Computed values

We ran r²SCAN on tetragonal Ti2Pt2SiGe in P-4m2 and found that its volume per atom is 17.2 A^3/atom.

We ran r²SCAN on HgZnSSe in P3m1 (+1% biaxial strain in the (0001) plane) and found that its volume per atom is 24.5 A^3/atom.

When tetragonal Ti4MoNi in P4/mmm is calculated with HSE06, the volume per atom is 15.2 A^3/atom.

We ran PBEsol on trigonal RbSrTlCl6 in P312 and found that its volume per atom is 34.5 A^3/atom.

As measured, ScCu2In (Fm-3m) has a volume of 16.09 Å³/atom (diffraction). We ran MS-PBEl on Heusler ScCu2In in Fm-3m and found that its volume per atom is 16.2 A^3/atom.

When cubic antiperovskite Mg3NSb is calculated with PBEsol, the volume per atom is 16.3 A^3/atom.

We ran PBEsol on cubic CdSc3N in Pm-3m and found that its volume per atom is 17.2 A^3/atom.

When cubic MgYPdGa in F-43m is calculated with r²SCAN, the volume per atom is 19.5 A^3/atom.

When LaYNb4Ru6 in I4/mmm is calculated with HSE06, the volume per atom is 17.5 A^3/atom.

As measured, Bi2Te3 (R-3m) at ambient pressure has a volume of 33.87 Å³/atom (diffraction). When rhombohedral bismuth telluride (4.5 GPa) is calculated with GFN1-xTB (tight binding), the volume per atom is 28.6 A^3/atom.

We ran OFR2 on tetragonal PtRhB2 in I-4m2 and found that its volume per atom is 13.4 A^3/atom.

We ran r²SCAN on monoclinic TaAg2In in P2/m and found that its volume per atom is 18.6 A^3/atom.

When cubic Sr4TeS3 in Pm-3m is calculated with vdW-DF3-opt1, the volume per atom is 29.2 A^3/atom.

Experimentally, WAlO4 (C2/m) has a volume of 9.78 Å³/atom (diffraction). When orthorhombic WAlO4 in Cmmm is calculated with r²SCAN-L, the volume per atom is 10.0 A^3/atom.

We ran r²SCAN on IrIn2 in C2/m (+3% biaxial strain in the (001) plane) and found that its volume per atom is 20.7 A^3/atom.

We ran WC on orthorhombic Rh2Sn3Pb in Fmm2 (6 GPa) and found that its volume per atom is 19.4 A^3/atom.